Computed values

crystal, space group, case, functional, calculated band gap [eV], experimental value
ordered ZnSe0.5Te0.5, P-4m2, -, PBE0, 2.39, "ZnSe0.5Te0.5 (alloy, F-43m): band gap 2.12 eV"
antifluorite rubidium sulfide, Fm-3m, -, GW (G₀W₀@PBE), 3.66, -
ZnSiN2, P3m1, +2% biaxial strain in the (10-10) plane, GW (G₀W₀@PBE), 1.80, -
hcp Li, P63/mmc, -, r²SCAN, 0.00, "Li (phase not stated): band gap 0 eV (a metal, no gap)"
L12 ZnPt3, Pm-3m, -, optB88-vdW, 0.00, -
WAl5, P6_322, -, LDA, 0.00, -
YLi5, P6/mmm, -, PBEsol, 0.00, -
rock-salt lithium chloride, Fm-3m, -, PBE, 6.29, "band gap 9.5 eV (rock-salt, approximate)"
carbon, Fd-3m, -, GW (G₀W₀@PBE), 5.49, "band gap 5.45 eV (diamond, 298 K)"
rutile ruthenium dioxide, -, +1% uniaxial strain parallel to [001], r²SCAN, 0.00, "unstrained RuO2 (rutile, P42/mnm): band gap 0 eV (metallic, no gap)"
ordered Si0.5Ge0.5, Pmma, -, HSE06, 0.96, "Si0.5Ge0.5 (alloy, amorphous): optical gap 1.45 eV (film, hydrogenated a-Si,Ge:H, about 50 at.% Ge, glow discharge, Tauc plot)"
3C-silicon carbide, -, pressurized to 3 GPa, GW (G₀W₀@PBE), 2.15, "SiC (3C, F-43m) at ambient pressure: band gap 2.36 eV (approximate)"
CaC2, I4/mmm, at 15 GPa, GW (G₀W₀@PBE), 1.90, -
α-quartz silica, -, -, PBEsol, 5.74, "band gap 9.0 eV (quartz, approximate)"
iridium, -, +3.6% uniaxial strain parallel to [001], AM05, 0.00, "unstrained Ir (Fm-3m): band gap 0 eV (a metal, no gap)"
antifluorite potassium selenide, -, pressurized to 2 GPa, HSE06, 3.21, -
NbRuGe2, I-4m2, -, PBE, 0.00, -
cubic antiperovskite K3OI, -, pressurized to 2 GPa, HSE06, 2.56, -
ordered CdSe0.5S0.5, Cm, -, HSE06@PBE, 1.71, -
cadmium telluride, -, -, r²SCAN, 1.16, band gap 1.45 eV (bulk)
antifluorite lithium oxide, -, -2% equibiaxial strain in (001), HSE06@PBE, 6.70, unstrained Li2O (Fm-3m): band gap 8.0 eV
In4P3N, P-43m, -, PBE, 0.00, -
CuAu-ordered Ga0.5Al0.5As, -, -0.8% uniaxial strain parallel to [001], PBE, 1.06, -
AlBP2, R3m, -0.5% equibiaxial strain in (11-20), PBE0@PBE, 1.76, -